DFT results

| crystal | space group | system | method | remark | computed electronic band gap [eV] | experiment |
|---|---|---|---|---|---|---|
| P2Pd3S8 | P-3m1, No. 164 | - | r2SCANh | - | 2.48 | optical gap = 2.2 eV (trigonal, approximate) |
| ScSI | Pmmn | - | r2SCAN+rVV10, corrected for spin-orbit coupling | - | 1.84 | - |
| B2CuO4 | I-42d, No. 122 | - | B3LYP | - | 3.63 | optical gap = 3.8 eV (onset of charge-transfer absorption; weaker crystal-field absorption at 1.35-2.5 eV) |
| NaCl-type IRb | - | geometry optimized at the r²SCAN+rVV10 level | HSE06 with spin-orbit coupling | - | 4.59 | band gap = 6.1 eV (rocksalt) |
| trirutile O6Sb2Zn | - | structure relaxed at the r²SCAN level | PBE0 | - | 3.49 | band gap = 3.31 eV (single crystal, 295 K, UV-vis absorption edge) |
| rhombohedral Sb2Te3 | - | - | RPBE | it relaxed far from the starting structure | 0.62 | band gap = 0.3 eV (300 K) |
| KOs2O6 | Fd-3m | - | HSEsol | - | 0.00 | band gap = 0 eV (β-pyrochlore, a metal, no gap) |
| spinel FeO4V2 | - | - | vdW-DF2 | - | 0.00 | - |
| rock-salt SSr | Fm-3m, No. 225 | geometry optimized at the r²SCAN+rVV10 level | HISS | - | 3.88 | band gap = 4.1 eV |
| GaGd4S9Sb | Aea2, No. 41 | - | HSEsol | - | 3.01 | band gap = 2.41 eV (orthorhombic) |
| Cl3HgTl | Pnma, No. 62 | - | B3LYP | it relaxed far from the starting structure | 4.31 | band gap = 2.74 eV (single crystal, 292 K, optical absorption edge) |
| Cu6La4MnS10 | P-1, No. 2 | structure relaxed at the r²SCAN level | CAM-B3LYP | - | 5.29 | - |
| B3CsGeO7 | Pna2_1, No. 33 | structure relaxed at the r²SCAN level | HISS | - | 7.76 | band gap = 5.76 eV |
| Bi7F11O5 | C2, No. 5 | structure relaxed at the r²SCAN level | DD-RSH-CAM with spin-orbit coupling | - | 5.98 | band gap = 4.05 eV (UV-vis diffuse reflectance) |
| Cd12Ge17B8O58 | P-4 | on the r2SCAN structure | B3LYP | - | 4.07 | Cd12Ge17B8O58 (phase not stated): band gap = 4.27 eV (powder) |
| skutterudite As3Ir | - | - | r2SCAN | - | 0.39 | - |
| rutile-type F2Fe | - | - | rev-vdW-DF2 | - | 0.33 | - |
| calcite (CCaO3) | - | - | HSE06+D3 | - | 7.19 | - |
| delta-AlHO2 | Pmn2_1, No. 31 | - | revPBE+D3 | - | 6.02 | - |
| rock-salt ClLi | - | structure relaxed at the r²SCAN level | PBE0 | - | 8.50 | band gap = 9.5 eV (approximate, exciton absorption not clearly separated, optical absorption) |
| α-NaS2Sb | - | structure relaxed at the r²SCAN level | G0W0@PBE | - | 1.82 | band gap = 1.73 eV (monoclinic, powder, 300 K, UV-Vis diffuse reflectance) |
| orthorhombic CaGeO3 perovskite | - | - | optB88-vdW | - | 2.16 | - |
| Cd2O7Re2 | Fd-3m, No. 227 | - | r2SCAN0 | - | 0.00 | band gap = 0 eV (pyrochlore, a metal, no gap) |
| CsGdHgSe3 | Cmcm, No. 63 | - | HSEsol | - | 2.32 | band gap = 2.54 eV (orthorhombic, single crystal, (010) face) |